Task: estimate the rev-vdW-DF2 result for TaTiRu<sub>3</sub> (space group #63) (remark: doubtful: it includes the strain energy of another functional's geometry).
Answer: formation energy -0.38 eV per atom

Task: estimate the OFR2 result for Hf<sub>3</sub>TiN<sub>3</sub> (space group #160).
Answer: density of states within about 0.2 eV of the Fermi level 0.672 states/eV per atom

Q: What does DFT-PBEsol give for PdCu2 (space group C2/m) (-1.2% uniaxial strain along [100])?
A: The volume is 12.5 Å³ per atom.

Q: What does DFT-PBEsol give for Sc<sub>3</sub>In<sub>3</sub>Ga<sub>2</sub>N<sub>8</sub> (space group #10) (remark: doubtful)?
A: The hole mass (harmonic mean over directions) is 0.472 m_e.

Q: What does DFT-PBEsol give for In<sub>4</sub>Al<sub>2</sub>N<sub>3</sub>Sb<sub>3</sub> (space group #156)?
A: The calculated band gap is 0.00 eV.

Task: estimate the DFT-HSE06 result for FrZnI<sub>3</sub> (space group #194).
Answer: density 5.261 g/cm³, mean distance to the nearest neighbour 3.125 Å, lattice constant a 8.351 Å, lattice constant c 6.995 Å and mean distance from Zn to its 6 nearest neighbours 2.862 Å

Q: What does DFT-PBEsol give for Ba<sub>2</sub>Tl<sub>2</sub>O<sub>5</sub> (space group #46) (biaxially strained by +2.4% in the (001) plane, cell otherwise fixed) (remark: without LO-TO splitting)?
A: The highest zone-center phonon frequency is 510 cm⁻¹.

Task: estimate the mBEEF result for TiVTaC<sub>3</sub> (space group #44) (remark: doubtful: it includes the strain energy of another functional's geometry).
Answer: formation energy -0.68 eV per atom

Task: estimate the MACE-MPA-0 (machine-learned potential) result for Pb2Sn2SSe3 (space group Pmm2).
Answer: volume 28.4 Å³ per atom

Task: estimate the SevenNet-l3i5 (machine-learned potential) result for MgHfPtZn (space group F-43m) (at 5 GPa) (remark: without LO-TO splitting).
Answer: highest zone-center phonon frequency 294 cm⁻¹

Q: What does optB88-vdW give for C<sub>2</sub>Cl<sub>4</sub>S<sub>2</sub> (space group #14) (at 6 gigapascals)?
A: The volume is 17.5 Å³ per atom.

Task: estimate the DFT-r2SCAN result for KS (space group #71).
Answer: volume 32.7 Å³ per atom

Q: What does MS1 give for Ag<sub>2</sub>SiS<sub>3</sub> (space group #36)?
A: The hole mass (harmonic mean over directions) is 1.127 m_e.

Q: What does rev-vdW-DF2 give for RuCuAl<sub>4</sub> (space group #124)?
A: The volume is 15.7 Å³ per atom.

Q: What does DFT-PBEsol give for RbKCd<sub>2</sub>P<sub>2</sub> (space group #164)?
A: The bulk modulus is 33 GPa.

Q: What does PBEsol+SOC give for CrAl3 (space group I4/mmm)?
A: The density of states within about 0.4 eV of the Fermi level is 0.464 states/eV per atom, the largest spin moment on one atom is 1.968 μB and the largest orbital moment on one atom, in size is 0.012 μB.

Task: estimate the DFT-HSE06 result for delafossite AgAlO<sub>2</sub> (space group #166) (at 3 gigapascals).
Answer: calculated band gap 2.92 eV
Experimentally, AgAlO2 (3-layer polytype, R-3m) at ambient pressure has a band gap of 3.2 eV (powder, diffuse reflectance).

Q: What does BEEF-vdW give for ZrSnO4 (space group I41/amd)?
A: The calculated smallest direct gap is 2.612 eV.

Task: estimate the rVV10 result for NSe2O (space group P-1) (at 0.5 GPa).
Answer: lowest optical phonon at the zone centre (negative if imaginary) 41.45 cm⁻¹

Task: estimate the DFT-r2SCAN result for WAl2 (space group Cmcm).
Answer: density 8.775 g/cm³, mean distance to the nearest neighbour 2.618 Å, lattice constant a 3.709 Å, lattice constant b 13.19 Å, lattice constant c 3.679 Å and mean distance from the W site to its 12 nearest neighbours 2.793 Å

Task: estimate the DFT (LDA) result for O1-NiO<sub>2</sub> (+2.4% shear deformation between [1-100] and [0001]) (remark: doubtful: it relaxed to a cell whose proportions differ from the given one's by over 8%).
Answer: lowest optical phonon at the zone centre (negative if imaginary) 511.9 cm⁻¹

Q: What does SOGGA11-X give for Ba<sub>2</sub>InO<sub>3</sub>Br (space group #129) (+2% (001) biaxial strain)?
A: The calculated smallest direct gap is 5.503 eV.

Task: estimate the MACE-MPA-0 (machine-learned potential) result for Ni5Ge (space group Cmmm) (remark: without LO-TO splitting).
Answer: highest zone-center phonon frequency 253 cm⁻¹

Task: estimate the DFT-HSE06 result for KGaO<sub>2</sub> (space group #122).
Answer: calculated band gap 4.82 eV